First-principles data

tantalum niobium nitride TaNb₂N₃ (space group #11), ε_[001] = +1%, uniaxial / PBEsol / computed band gap Eg 0.00 eV
GaGe2SbS5 (space group P3m1) / PBE / computed band gap Eg 0.27 eV
PtGe₂ (platinum digermanide) (space group #58) / AM05 / computed band gap Eg 0.00 eV [lab value: band gap 0 eV (metallic, no gap)]
AlB3N4 (space group P3m1), +1% biaxial strain in the (11-20) plane / PBE / computed band gap Eg 3.46 eV
SrLaGaO₄ (strontium lanthanum gallate) (space group #107), -1.5% (110) biaxial strain / HSE06@PBE / computed band gap Eg 5.24 eV
SiGe (space group P3m1), at 2 GPa / LDA (VWN) / computed band gap Eg 0.33 eV [lab value: Si0.5Ge0.5 (alloy, amorphous): optical gap 1.45 eV (film, hydrogenated a-Si,Ge:H, about 50 at.% Ge, glow discharge, Tauc plot)]
Ba₂AlTaO₆ (barium aluminum tantalate) (space group #225), initially in the Fm-3m phase / PBE / computed band gap Eg 3.73 eV
intermetallic IrPt (space group #166), +3% (10-10) biaxial strain / WC / computed band gap Eg 0.00 eV
SiGe3O8 (space group Cmmm) / HSE06@PBE / computed band gap Eg 3.90 eV
In2Ge2O7 (space group Fd-3m), +1% biaxial strain in the (110) plane, other dimensions held / r2SCAN / computed band gap Eg 1.86 eV [lab value: unstrained In2Ge2O7 (C2/m): band gap 4.43 eV]
AsNbO₄ (space group #33) / HSE06@PBE / computed band gap Eg 4.46 eV
Ca₂K₃SbO₆ (space group #70), ε_[010] = -3.6%, uniaxial / HSE06@PBE / computed band gap Eg 4.75 eV
alpha-ditin pyrophosphate, +3% (001) biaxial strain, out-of-plane dimension fixed / PBE0@PBE / computed band gap Eg 5.18 eV
trigonal elemental selenium, +0.8% (0001) biaxial strain / PBE+D3(BJ) / computed band gap Eg 0.51 eV [lab value: unstrained Se (P3121): band gap 1.8 eV (0 K)]
tungsten niobium sulfide WNbS₄ (space group #12), under 3 GPa / HSE03 / computed band gap Eg 0.00 eV
vacancy-ordered double perovskite cesium hexachlorotellurate(IV) / GW (G0W0@PBE) / computed band gap Eg 4.33 eV [lab value: optical gap 3.15 eV (powder, 300 K, UV-vis absorption)]